magnesite (MgCO3) (R-3c); PET-OMat-S (machine-learned potential); mean atomic volume: 9.6 A^3/atom [measured: volume = 9.32 Å³/atom (diffraction)]